Task: estimate the r2SCAN result for FeRu2Ir9 (P4/mmm).
Answer: log moment slope with log volume 0.83 and hydrostatic bulk modulus 344 GPa

Task: estimate the r2SCAN result for rhombohedral Ba3Tm4O9 (R32).
Answer: mean Bader charge (Ba) 1.53 e, mean Bader charge (Tm) 2.12 e and mean Bader charge (O) -1.45 e

Task: estimate the r2SCAN shifted to the HSE06 gap result for orthorhombic CsBa2PuO5 (Immm).
Answer: refractive index at 589 nm (along a) 1.95, refractive index at 589 nm (along b) 1.97 and refractive index at 589 nm (along c) 2.05

Q: What does r2SCAN give for Ti3Nb (P63/mmc)?
A: The field gradient Vzz (Ti) is 0.60 ×10²¹ V/m², the field gradient's asymmetry (Ti) is 0.18, the quadrupole coupling size (Ti) is 3.57 MHz, the highest NQR line (Ti) is 0.762 MHz, the field gradient Vzz (Nb) is 2.17 ×10²¹ V/m² and the field gradient's asymmetry (Nb) is 0.00.

Q: What does r2SCAN+rVV10 give for hexagonal BaCu (P63/mmc)?
A: The wavelength (dip in reflectance) is 440 nm and the reflectance (dip in reflectance) is 37 %.

As measured, C3H5N5 (P21/c) has a volume of 9.01 Å³/atom (298 K, diffraction).
Task: estimate the r2SCAN+rVV10 result for monoclinic C3H5N5 (P21/c).
Answer: volume 9 Å³ per atom

Task: estimate the r2SCAN result for monoclinic Ca3Pd3Al8 (C2/m).
Answer: volume 19 Å³ per atom

Task: estimate the HSE06 result for monoclinic C17H14ClNO (P21).
Answer: theoretical least direct gap 4.33 eV and theoretical band gap with spin-orbit coupling 4.25 eV

Q: What does r2SCAN give for Co2HfIn (Fm-3m)?
A: The mean Bader charge (Co) is -0.72 e, the mean Bader charge (Hf) is 1.43 e and the mean Bader charge (In) is 0.00 e.

Task: estimate the r2SCAN result for tetragonal Ti4TaZn5 (P4/mmm).
Answer: states at the Fermi level 0.48 per eV per atom

Q: What does r2SCAN give for tetragonal LaGdCu2O2Te2 (P4mm)?
A: The largest spin moment within a sphere is 6.86 μB.

Task: estimate the r2SCAN result for cubic Y3Ni6Al2 (Im-3m).
Answer: energy of formation -0.5 eV per atom

Task: estimate the HSE06 result for tetragonal Zr2GeSiTe2 (P-4m2).
Answer: theoretical band gap 0.0 eV

Q: What does r2SCAN+U give for tetragonal MgFeTiO4 (P4122)?
A: The distance to the next valence band of its spin is 0.00 eV.

Q: What does r2SCAN give for rhombohedral AcCmN2 (R-3m)?
A: The interband ε2 (3 eV) is 4.2 and the interband ε2 (5 eV) is 5.4.

Q: What does r2SCAN give for orthorhombic Ag2ScAsSe4 (Imma)?
A: The gap slope with pressure is -24.0 meV/GPa, the theoretical gap slope with log volume is 1.70 eV, the theoretical least direct gap slope with log volume is 0.58 eV and the hydrostatic bulk modulus is 70.7 GPa.

Task: estimate the r2SCAN+U result for orthorhombic InNpO4 (Cmmm).
Answer: mean Bader basin volume (In) 11.9 Å³, mean Bader basin volume (Np) 15.2 Å³ and mean Bader basin volume (O) 13.8 Å³

Task: estimate the r2SCAN result for trigonal K3AcSb2O6 (P-3m1).
Answer: electron mass (in the ab plane) 0.73 m_e and electron mass (along c) 1.5 m_e

Task: estimate the r2SCAN result for CaYP7O20 (C2/c).
Answer: energy above hull 3 meV/atom, cohesive energy 5.58 eV/atom and density 2.52 g/cm³

Q: What does r2SCAN give for orthorhombic Y2Rh3Ir2B4 (Fmmm)?
A: The resistivity times mean free path along worst axis is 36.5 ×10⁻¹⁶ Ω m².

Q: What does r2SCAN+rVV10 give for trigonal BiNiSe (P3m1)?
A: The permittivity at 633 nm (ε1) is 2.7 and the permittivity at 633 nm (ε2) is 24.

Q: What does r2SCAN give for trigonal Nb3Ru3Ge2Si (P31m)?
A: The energy of formation is -0.6 eV per atom.

Q: What does HSE06 give for monoclinic Ag(BF4)2 (C2/m)?
A: The theoretical band gap is 2.7 eV.

Task: estimate the r2SCAN result for triclinic Cu6Zn2Ge (P-1).
Answer: unscreened plasma energy of free electrons 7.30 eV, least unscreened plasma energy over polarisations 7.12 eV, lowest plasmon 14.93 eV, plasmonic quality −ε1/ε2 at 633 nm 1.3, sunlight absorbed by an opaque piece 22 % and daylight through a 10 nm film 30 %

Task: estimate the r2SCAN result for orthorhombic Ca2Au2Zn (Immm).
Answer: colour CIELAB (L*) 88, colour CIELAB (a*) 0.00, colour CIELAB (b*) 9 and colour CIELAB (C*) 9

Task: estimate the r2SCAN result for tetragonal Sc4Mg (I4/mmm).
Answer: states at the Fermi level 0.64 per eV per atom

Q: What does r2SCAN give for rhombohedral LaPd4GaAl2 (R-3m)?
A: The permittivity at 633 nm (ε1) is -11 and the permittivity at 633 nm (ε2) is 9.6.

Task: estimate the r2SCAN result for Rh3Ir (I4/mmm) (remark: metallic, and in good metals electrons carry most of the heat).
Answer: electronic thermal conductivity by Wiedemann Franz at 300 K 120 W/(m K), bulk over shear modulus 1.68, longitudinal sound speed 6.06 km/s, transverse sound speed 3.49 km/s, mean sound speed 3.87 km/s, Debye temperature 481 K and minimum lattice thermal conductivity 1.3 W/(m K)

Q: What does r2SCAN+U give for cubic Cu3Ir4O12 (Im-3)?
A: The permittivity at 633 nm (ε1) is 4.3 and the permittivity at 633 nm (ε2) is 2.5.

Task: estimate the r2SCAN result for Pt2CuZn6 (C2/m).
Answer: field gradient Vzz (Cu) 2.97 ×10²¹ V/m², field gradient's asymmetry (Cu) 0.07, quadrupole coupling size (Cu) 15.8 MHz and highest NQR line (Cu) 7.92 MHz

Task: estimate the r2SCAN+rVV10 result for tetragonal Fr2YbI4 (I4/mmm).
Answer: theoretical band gap 0.9 eV

Task: estimate the r2SCAN result for monoclinic CuAu6Sn (C2/m).
Answer: field gradient Vzz (Cu) 3.83 ×10²¹ V/m², field gradient's asymmetry (Cu) 0.32, quadrupole coupling size (Cu) 20.4 MHz, highest NQR line (Cu) 10.4 MHz, field gradient Vzz (Sn) -11.7 ×10²¹ V/m² and field gradient's asymmetry (Sn) 0.24